{"formula": "Ti2MoNi", "sg": "P4/mmm, no. 123", "case": "(1 1 0) slab, 4.4 Å slab", "xc": "HSE06", "computed bandgap energy [eV]": 0.00}
{"formula": "Pt2Au", "sg": "P-3m1, no. 164", "case": "(0001) slab, 7.0 Å slab", "xc": "r2SCAN+SOC", "specific surface energy [J/m2]": 1.54}
{"formula": "SrInP", "sg": "P3m1", "case": "Tl substituting for In, 1 in 9", "xc": "GGA-PBEsol", "computed widest gap in the density of states around E_F [eV]": 0.616, "computed gap between the highest occupied and lowest unoccupied levels [eV]": 0.616}
{"formula": "ordered Mg0.4Cd0.2Zn0.4Se", "sg": "P1, no. 1", "case": "neutral selenium vacancy (next to 4 Mg), 30 atoms/cell", "xc": "DD-r2SCANH", "computed widest gap in the density of states around E_F [eV]": 2.427, "computed gap between the highest occupied and lowest unoccupied levels [eV]": 2.427}
{"formula": "La2NiO4", "sg": "Cmce", "xc": "GGA-PBEsol", "cell volume per atom [Å³ per atom]": 12.9, "lab value": "volume = 13.47 Å³/atom (diffraction)"}
{"formula": "Ba2CaRuO6", "sg": "Fm-3m", "xc": "GGA-PBEsol", "remark": "not the ground state", "heat of formation [eV per atom]": -2.29}
{"formula": "CrPd2Au", "sg": "P4/mmm, no. 123", "xc": "GGA-PBEsol", "density of states within about 0.4 eV of the Fermi energy [states/eV per atom]": 0.910, "spin polarization near the Fermi level [%]": 74.56, "highest spin magnetic moment among all atomic sites [μB]": 3.164}
{"formula": "TiNb5", "sg": "Cmmm, no. 65", "case": "(1 0 0) slab, 6.9 Å slab", "xc": "HSEsol", "computed bandgap energy [eV]": 0.00}
{"formula": "Sn3PtS4Se4", "sg": "Pm, no. 6", "xc": "BEEF-vdW", "computed widest gap in the density of states around E_F [eV]": 0.574, "computed gap between the highest occupied and lowest unoccupied levels [eV]": 0.574}
{"formula": "V4C2PS", "sg": "P-6m2", "xc": "GGA-PBEsol", "single-crystal elastic constant C33 [GPa]": 372.2, "single-crystal elastic constant C44 [GPa]": 185.9, "ν (Hill average)": 0.245, "longitudinal wave velocity of the polycrystalline aggregate [km s⁻¹]": 8.711, "polycrystalline shear wave velocity [km s⁻¹]": 5.061, "Θ_D (elastic) [K]": 755.6}
{"formula": "In2GaPSb2", "sg": "I-4m2, no. 119", "case": "(1 0 0) slab, 8.7 Å slab", "xc": "HISS", "remark": "doubtful: it includes the strain energy of another functional's geometry", "specific surface energy [J/m2]": 0.56}
{"formula": "ordered CuS0.5Te0.5", "sg": "I-42d, no. 122", "case": "(1 1 0) slab, 7.7 Å slab", "xc": "r²SCAN", "average nearest-neighbor distance [Å]": 2.265, "slab thickness d between the centres of the outermost atoms [Å]": 6.581, "separation of the closest pair of atoms [Å]": 2.136}
{"formula": "LaSnSe", "sg": "P4/nmm", "case": "(100) surface, 16.7 Å film", "xc": "GGA-PBEsol", "electron work function [eV]": 3.63}
{"formula": "Ta2Mo3", "sg": "P4/mmm, no. 123", "case": "(1 1 0) slab, 4.5 Å slab", "xc": "r²SCAN", "average nearest-neighbor distance [Å]": 2.620, "slab thickness d between the centres of the outermost atoms [Å]": 2.154, "separation of the closest pair of atoms [Å]": 2.531}
{"formula": "In2B25P27", "sg": "I-4m2, no. 119", "case": "middle pair", "xc": "GGA-PBEsol", "pair interaction energy (negative = attractive) [eV]": -0.760}
{"formula": "ordered Hg0.75Zn0.25S", "sg": "Cm, no. 8", "xc": "r²SCAN", "remark": "doubtful: the gap is so narrow that the bands may be inverted", "m_h* (harmonic average over directions) [m_0]": 0.121}